First-principles data

SbSBr [Pmmn, no. 59] by r2SCAN+D4 → volume per atom 29 Å³/atom; vs experiment: SbSBr (Pnma): volume 26.75 Å³/atom (diffraction)
NaOH [Pnma, no. 62] by r2SCAN+rVV10 → volume per atom 9 Å³/atom; vs experiment: NaOH (P21/m): volume 10.98 Å³/atom (diffraction)
CaNiSb [P2_13, no. 198] by PBE → volume per atom 24 Å³/atom
KF [F-43m, no. 216] by PBE → volume per atom 26 Å³/atom; vs experiment: KF (Fm-3m): volume 19.11 Å³/atom (diffraction)
LuZrNi4B [F-43m, no. 216] by r2SCAN → volume per atom 14 Å³/atom
NaHSe [Ama2, no. 40] by r2SCAN → volume per atom 25 Å³/atom
SmBi [Fm-3m] by r2SCAN+rVV10 → volume per atom 33 Å³/atom; vs experiment: volume 32.19 Å³/atom (diffraction)
Ca4MnO5 [P4/nmm] by r2SCAN+U → volume per atom 13 Å³/atom
LuOBr [Pmmn, no. 59] by r2SCAN+D4 → volume per atom 23 Å³/atom; vs experiment: LuOBr (P4/nmm): volume 19.73 Å³/atom (293 K, diffraction)
Ac2Te2ClF [P4/nmm] by r2SCAN+rVV10 → volume per atom 28 Å³/atom
Hf8B3Te6 [R-3m, no. 166] by r2SCAN+rVV10 → volume per atom 21 Å³/atom
Cs2NaYH6 [Fm-3m, no. 225] by PBE → volume per atom 20 Å³/atom
CaPdIn2 [Cmcm] by r2SCAN → volume per atom 23 Å³/atom
YbGa2 [P6_3/mmc, no. 194] by PBE → volume per atom 21 Å³/atom; vs experiment: volume 20.60 Å³/atom (293 K, diffraction)
Na6MgS4 [P6_3mc, no. 186] by r2SCAN → volume per atom 22 Å³/atom
LiIO4 [Pnc2, no. 30] by r2SCAN → volume per atom 11 Å³/atom; vs experiment: LiIO4 (P21/c): volume 14.40 Å³/atom (diffraction)
KCuMn3S4 [Cmme] by r2SCAN → volume per atom 24 Å³/atom
Os6GaB3 [P63/mmc] by r2SCAN → volume per atom 12 Å³/atom
CsBa2CrTe5 [Amm2] by r2SCAN+rVV10 → volume per atom 35 Å³/atom
Rb2Cr3Te4 [Ibam] by r2SCAN+rVV10 → volume per atom 33 Å³/atom
CaBePH [P3m1, no. 156] by r2SCAN → volume per atom 14 Å³/atom
Eu2Ti2O5S2 [I4/mmm, no. 139] by r2SCAN → volume per atom 15 Å³/atom
Na4Li11Nb5O20 [I-4] by HSE06 → volume per atom 12 Å³/atom
TiS2 [Ibam] by r2SCAN+rVV10 → volume per atom 27 Å³/atom; vs experiment: TiS2 (C2/m): volume 39.12 Å³/atom (diffraction)
Li2MgAl2Te5 [C222, no. 21], no spin by r2SCAN → volume per atom 31 Å³/atom
AcCoO3 [Pm-3m, no. 221] by r2SCAN+U → volume per atom 12 Å³/atom
AuReO4 [I41/a] by r2SCAN → volume per atom 14 Å³/atom
TlMnO3 [Pnma, no. 62] by r2SCAN+U → volume per atom 11 Å³/atom
Zn2Ru5Se10S2 [Pmn2_1, no. 31] by r2SCAN → volume per atom 19 Å³/atom
Cs4Au6S5 [P31m, no. 157] by r2SCAN+rVV10 → volume per atom 32 Å³/atom; vs experiment: volume 32.04 Å³/atom (diffraction)
Pd3Ga [Pnma, no. 62] by PBE → volume per atom 15 Å³/atom
Ti4TaSi3 [I4/mcm, no. 140] by PBE → volume per atom 16 Å³/atom